crystal & symmetry & system & method & calculated band gap [eV] & measured \\
\hline
Cd2HgMg2S4Se & C2 & C2 order with 56% unlike pairs & HSE06 & 1.0 & - \\
Zr3MoC4 & I4/mmm & - & PBEsol+DMFT & 0.0 & - \\
PdGaCl6 & P-1 & - & PBEsol+DMFT & 0.5 & - \\
Hf3VO8 & R-3m & - & PBEsol & 0.0 & - \\
SrPdSn4 & Cmcm & - & PBEsol & 0.0 & - \\
CsGdTe2 & P63/mmc & - & DSH & 2.0 & - \\
HfAu4 & I4/m & - & HSE06 & 0.0 & - \\
TiPdCuIn & F-43m & - & vdW-DF-cx & 0.0 & - \\
V2Rh2In & I4/mmm & - & r2SCAN & 0.0 & - \\
WAg & Pm-3m & at 3 GPa & r2SCAN & 0.0 & - \\
SrSiTaVO8 & P3 & - & LDA+U & 3.1 & - \\
Pb4Te3Se & Pm-3m & on the lattice of Sn4Te3Se & rMS-RPBEl & 0.0 & - \\
GaSb & Fm-3m & - & AM05 & 0.0 & GaSb (zincblende, F-43m): band gap = 0.7 eV (300 K) \\
Au3Zn8 & C2/m & - & HSE06 & 0.0 & - \\
Ta4Os2NiPdSn4 & I-4 & +3% biaxial strain in the (001) plane, other dimensions held & HSE06 & 0.8 & - \\
CaGa4O7 & C2/c & +1.5% uniaxial strain along [010], other dimensions held & HSE06 & 4.3 & - \\
C16H6Cl2N4 & P21/c & at 3 GPa & r2SCAN+D3(BJ) & 1.3 & - \\
Mg4Pd2GaAl & P-62m & - & MS-B86bl & 0.0 & - \\
NaAuC2 & P4/mmm & +2% biaxial strain in the (001) plane & HSE06 & 2.2 & - \\
Sc2CrNi9 & P4/mmm & on the lattice of Sc2CrPt9 & PBEsol+DMFT & 0.0 & - \\
Ti2Rh4Ni2B & I4/mmm & +1% uniaxial strain along [110] & HSE06 & 0.0 & - \\
Ge3Se4 & Pbam & - & HSE06 & 0.0 & - \\
Ga3Al2P4Sb & R3m & -0.75% biaxial strain in the (11-20) plane & HSE06 & 0.6 & - \\
NiCu4Ag4 & I4/mmm & - & r2SCAN+rVV10 & 0.0 & - \\